According to r²SCAN, ordered Sc0.75Al0.25N (Cmmm) has a mean atomic volume of 10.7 Å^3/atom.
According to SevenNet-l3i5 (machine-learned potential), Co5PdCu2 (R3m) has a mean atomic volume of 11.8 Å^3/atom.
At the GGA-PBEsol level, Sn5STe4 (R3m) shows a mean atomic volume of 29.4 Å^3/atom.
According to GGA-PBEsol, ordered CdSe0.2Te0.8 (I-4m2) has a mean atomic volume of 32.9 Å^3/atom.
According to GGA-PBEsol, Sc2SbS (Pmmn) has a mean atomic volume of 21.0 Å^3/atom.
According to r²SCAN, Ti2RhNiAg2Al2 (P-4m2) has a mean atomic volume of 14.8 Å^3/atom.
At the r2SCAN+rVV10 level, PbGe8C7 (P3m1) (remark: doubtful: the cells may differ in a second way, such as a distortion that only some of them made, so their differences needn't come from the stated change) shows a mean atomic volume of 14.4 Å^3/atom.
According to HSE, Ni8GaGe2 (Immm) has a mean atomic volume of 11.5 Å^3/atom.
According to PBEsol+D3(BJ)-ATM, Sc3Au2Al4 (C2/m) has a mean atomic volume of 17.3 Å^3/atom.
At the PET-MAD-S 1.6 (machine-learned potential) level, Ba2Mn2Rh2As3P (C2) (at 3 GPa) shows a mean atomic volume of 19.9 Å^3/atom.
At the PET-MAD-S 1.6 (machine-learned potential) level, NiGe (P2_13) (+2% uniaxial strain parallel to [111]) shows a mean atomic volume of 13.0 Å^3/atom. When unstrained NiGe (Pnma) is measured, the volume is 13.40 Å³/atom (diffraction).
At the r²SCAN level, Sr2TaO4 (I4/mmm) (+3% uniaxial strain along [100]) shows a mean atomic volume of 14.9 Å^3/atom.